Calculated properties

When PtSb (P63/mmc) is measured, the volume is 20.10 Å³/atom (diffraction). NiAs-type PtSb [P63/mmc] was studied in PET-MAD-S 1.6 (machine-learned potential), where its volume equals 20.9 Å^3/atom.